Task: estimate the LDA result for the (001) surface of Cu (space group Fm-3m) (5.4 Å film).
Answer: WF 5.02 eV
In experiments on the (001) surface of Cu (Fm-3m), the work function is 4.6 eV (single crystal, (001) face).

Task: estimate the MACE-MPA-0+D3(BJ) (machine-learned potential) result for PbSiO4 (space group Pmn21, orthorhombic).
Answer: formation energy per atom -1.79 eV/atom

Q: What does HSE06+D3(BJ) give for the tetragonal MgF2 (001) surface (13.7 Å thick)?
A: The CBM depth below vacuum is 1.48 eV.

Q: What does HSE06@PBE give for the corundum-type In2O3 (0001) surface (9.8 Å thick)?
A: The computed direct band gap is 2.641 eV.
When bulk In2O3 (cubic bixbyite, Ia-3) is measured, the band gap is 2.9 eV.

Q: What does LDA give for the HfTiGe2Si2 (110) surface (space group F222, orthorhombic) (8.6 Å thick)?
A: The density of states within about 0.2 eV of the Fermi energy is 0.540 states/eV per atom.

Task: estimate the r2SCAN result for a S(Sb) center in In3PAsSb (space group Cm, monoclinic) (16.7% S substitution).
Answer: lattice constant a 14.48 Å, cell length b 4.354 Å, unit cell dimension c 6.180 Å, avg. dopant–NN distance (4 neighbors) 2.704 Å and ΔV/V (per-atom volumes) -0.599 %

Q: What does MACE-MPA-0 (machine-learned potential) give for Zn substituting for Al in Nb6AlSiC4 (space group P-6m2) (1 in 4)?
A: The ΔE_sub is 0.73 eV.

Task: estimate the PBEsol result for Na3N (space group P6/mmm).
Answer: lattice constant a 4.429 Å and unit cell dimension c 4.719 Å

Q: What does PBE give for the PdNiBi2 (11-20) surface (space group P-3m1, trigonal) (6.4 Å thick)?
A: The surface energy σ is 0.76 J/m².

Q: What does PBE give for GaAl3AsSb3 (space group R3m)?
A: The minimum optical phonon frequency ω_min at the Γ point (imaginary modes negative) is 41.83 1/cm.

Task: estimate the r²SCAN+D3(BJ) result for a N(O) center (site 3 of 3) in beta-Ga2O3 (substitution level 1/18).
Answer: cell spin magnetic moment 1 μ_B and largest single-site spin moment (m_max) 0.638 μ_B

Task: estimate the HSE06@PBE result for an ultrathin sheet of WSSe.
Answer: computed max. energy gap near EF 2.293 eV and computed energy separation between the highest filled and lowest empty states 2.293 eV